DFT results

DFT-r2SCAN predicts that monoclinic Ba3B6O11F2 [P21] has a formation enthalpy of -3.04 eV atom⁻¹.

DFT-r2SCAN predicts that a random alloy of Gd0.625Y0.375NbO4 [C2/c] has a formation enthalpy of -3.43 eV atom⁻¹.

DFT-r2SCAN predicts that the random-alloy phase of Si0.109Ge0.891 [Fd-3m] has a formation enthalpy of 0.00 eV atom⁻¹.

r2SCAN+rVV10 gives monoclinic RbBi5Te8 [C2/m] a formation enthalpy of -0.37 eV atom⁻¹.

DFT-r2SCAN predicts that orthorhombic TbCoC2 [Amm2] has a formation enthalpy of -0.40 eV atom⁻¹.

DFT-r2SCAN predicts that the random-alloy phase of Fe0.75Mn0.25B4 [Pnnm] has a formation enthalpy of -0.12 eV atom⁻¹.

r2SCAN+rVV10 gives orthorhombic germanium(II) telluride (GeTe) [Pnma] a formation enthalpy of -0.01 eV atom⁻¹. As measured, GeTe (R3m) has a formation enthalpy of -49.6 kJ/mol (at 298 K).

DFT-r2SCAN gives the random-alloy phase of Mo3S3Se [R-3] a formation enthalpy of -0.74 eV atom⁻¹.

r2SCAN+rVV10 predicts that the random-alloy phase of NbSe0.5S1.5 [P63/mmc] has a formation enthalpy of -1.17 eV atom⁻¹.

DFT-r2SCAN gives a random alloy of Co0.492Pt0.508 [Fm-3m] a formation enthalpy of -0.08 eV atom⁻¹.

r2SCAN+U predicts that tetragonal MnTi2O4 [I41/a] has a formation enthalpy of -2.86 eV atom⁻¹.

DFT-r2SCAN gives the random-alloy phase of V0.75Nb0.25B2 [P6/mmm] a formation enthalpy of -0.74 eV atom⁻¹.

DFT-r2SCAN gives Cu4Ga3AlSe8 [P1] a formation enthalpy of -0.62 eV atom⁻¹.

r2SCAN+rVV10 predicts that the random-alloy phase of Bi3SbTe3 [R-3m] has a formation enthalpy of -0.17 eV atom⁻¹.

DFT-r2SCAN gives the random-alloy phase of Cu3V1.5As0.5O8 [P-1] a formation enthalpy of -1.55 eV atom⁻¹.

DFT-r2SCAN gives the random-alloy phase of CuSc0.9Ga0.1O2 [R-3m] a formation enthalpy of -2.47 eV atom⁻¹.

r2SCAN+rVV10 gives TlH2SI [Pmma] a formation enthalpy of -0.34 eV atom⁻¹.

r2SCAN+rVV10 gives K2AgAs3Se6 [P21/c] a formation enthalpy of -0.53 eV atom⁻¹.

DFT-r2SCAN gives tetragonal Y3Ni4B4C3 [I4/mmm] a formation enthalpy of -0.59 eV atom⁻¹.

DFT-r2SCAN predicts that the random-alloy phase of ZrO1.938Te0.062 [P21/c] (remark: The cell didn't keep the structure that is given, since its atoms moved up to 0.9 Å from their sites, so its values are those of a distorted form) has a formation enthalpy of -3.55 eV atom⁻¹.

DFT-r2SCAN predicts that orthorhombic copper disulphide (CuS2) [Pnnm] has a formation enthalpy of -0.19 eV atom⁻¹.

r2SCAN+U predicts that the random-alloy phase of Ni0.75Fe0.25Ta2O6 [P42/mnm] has a formation enthalpy of -2.81 eV atom⁻¹.

DFT-r2SCAN predicts that the random-alloy phase of Ti0.5Zr0.5C [Fm-3m] has a formation enthalpy of -0.91 eV atom⁻¹.

r2SCAN+rVV10 gives the random-alloy phase of Cd0.114Zn0.886Se [F-43m] a formation enthalpy of -0.81 eV atom⁻¹.

r2SCAN+rVV10 predicts that monoclinic PtIrTe4 [P2/m] has a formation enthalpy of -0.40 eV atom⁻¹.

r2SCAN+rVV10 predicts that rhombohedral Sn3Se4 [R-3m] has a formation enthalpy of -0.42 eV atom⁻¹.

DFT-r2SCAN gives the random-alloy phase of Ge0.738Ti0.262O2 [P42/mnm] a formation enthalpy of -2.19 eV atom⁻¹.

r2SCAN+U+rVV10 predicts that monoclinic MnPtCl6 [C2] has a formation enthalpy of -1.01 eV atom⁻¹.

r2SCAN+rVV10 predicts that a random alloy of CdTe0.371S0.629 [F-43m] has a formation enthalpy of -0.66 eV atom⁻¹.

r2SCAN+rVV10 gives orthorhombic BiInS3 [Pnma] a formation enthalpy of -0.62 eV atom⁻¹.

DFT-r2SCAN gives the random-alloy phase of Zr0.75Lu0.25Ge2 [Cmcm] a formation enthalpy of -0.62 eV atom⁻¹.

r2SCAN+rVV10 gives rhombohedral Sb2TeSe2 [R3m] a formation enthalpy of -0.23 eV atom⁻¹.